Stillinger-Weber (force field) gives ordered Cd₀.₅Zn₀.₅Se in P3m1, #156 (at 2 GPa) (remark: without LO-TO splitting) a highest optical phonon frequency at Γ of 328 1/cm.

Experimentally, unstrained Rb2S (Fm-3m) has a volume of 37.31 Å³/atom (diffraction). r²SCAN predicts that antifluorite Rb2S in Fm-3m (-3% biaxial strain in the (001) plane) has an atomic volume of 37.7 Å^3/atom.

r²SCAN predicts that ordered In₀.₂₅Ga₀.₂₅Al₀.₅Sb in Cm, #8 has an E_f of -0.24 eV per atom.

Experiment gives unstrained TiSe2 (trigonal, P-3m1) a C33 of 39 GPa (single crystal, inelastic neutron scattering) and a C44 of 14.3 GPa (single crystal, inelastic neutron scattering). PBE+D3(BJ) predicts that TiSe₂ in P3̄m1, #164 (on the lattice of HfSe2) has an elastic stiffness constant C33 of 11.17 GPa and an elastic stiffness constant C44 of 8.61 GPa.